With DFT-PBEsol, we obtain for tetragonal Nb5Sb4 (space group I4/m) a computed energy band gap of 0.00 eV. When Nb5Sb4 (I4/m) is measured, the band gap is 0 eV (a metal, no gap).
With HSE06@PBE, we obtain for rhombohedral ordered PbS0.5Se0.5 (space group R-3m) a computed energy band gap of 0.58 eV. In experiments on PbS0.5Se0.5 (alloy, Fm-3m), the band gap is 0.33 eV (300 K).